Calculated properties

In experiments on Bi2O3 (P-421c), the bulk modulus is 38 GPa (powder, synchrotron X-ray diffraction in a diamond anvil cell). r²SCAN gives Bi2O3 (P-421c) a bulk elastic modulus of 35 GPa.
r²SCAN predicts that LuScSb2 (R-3m) has a bulk elastic modulus of 69 GPa.
r2SCAN+rVV10 gives AuSbTe (C2/m) a crystal density of 9.56 g/cm³, an E_hull (compound itself excluded from the hull) of 21 meV atom⁻¹, a crystal binding energy relative to isolated atoms of 3.13 eV/atom and a D(E_F) of 0.30 per eV per atom.
Boltzmann equation in PET-MAD, on a structure that the potential relaxed and DFT didn't gives Ga₂GeS (Pna2₁) (temperature: 300) a MLIP-BTE ⟨κ_lat⟩ at 300 K of 6.88 W m-1 K-1, a lattice thermal conductivity (LTC) along the highest-LTC direction, MLFF-based BTE, 300 K of 7.74 W m-1 K-1, a lattice contribution to the thermal conductivity at 300 K, minimized over direction (Boltzmann equation, ML interatomic potential) of 6.11 W m-1 K-1, a κ_L,max/κ_L,min at 300 K (MLIP, BTE) of 1.27, an isotopically pure mean κ_L at 300 K (MLIP, BTE) of 6.96 W m-1 K-1 and a mode-averaged relative phonon linewidth ⟨Γ/ω⟩ (MLFF + BTE, 300 K) of 1.89 %.
r²SCAN predicts that Ga₂ZnGeN₄ (I4̄) has a cell volume per atom of 11.3 A^3/atom.
r2SCAN+rVV10 gives ScSiTe₃ (R3̄) a bulk elastic modulus of 26 GPa.
Meep, on r2SCAN with the gap of HSE06 gives Bi₂Sn₂O₇ (bismuth stannate) (I4̄2d) (gap: HSE06, wavelength: 193, period: 100, width: 30, height: 150) a polarization extinction ratio (PER) of the wire grid at 193 nm of 38.7 dB and a WGP transmission T (λ = 193 nm) of 20 %.
r²SCAN predicts that Mn₃AsN (P4̄m2) has a formation enthalpy of -0.45 eV/atom.
a learned potential, harmonic, on a structure that the potential relaxed and DFT didn't gives OsSiTe (Pmn21) (element: Te) a lowest Γ-point optical phonon frequency from a machine-learned potential (negative if imaginary) of 109 cm^-1, a maximum phonon frequency at Γ from a machine-learned interatomic potential (no NAC) of 450 cm^-1, a lowest cell-doubling zone-boundary phonon frequency (MLIP, imaginary modes shown as negative) of 69 cm^-1, a largest imaginary phonon frequency from a machine-learning potential (given as negative, 0 if none) of 0 cm^-1, a highest phonon wavenumber calculated with a machine-learning force field of 472 cm^-1 and a MLIP-predicted mean phonon wavenumber of 213 cm^-1.
r2SCAN+rVV10 predicts that Bi₄AgTe₂(0001) surface (P3m1) has a γ_surf of 0.25 J/m^2.
r²SCAN predicts that Rh₂Mo₅Ti₃ (P4/mmm) has a crystal density of 9.00 g/cm³, an E_hull (compound itself excluded from the hull) of 18 meV atom⁻¹, a crystal binding energy relative to isolated atoms of 5.71 eV/atom and a D(E_F) of 0.79 per eV per atom.
r2SCAN+rVV10 gives ClF₈B (Amm2) a formation enthalpy of -1.63 eV/atom.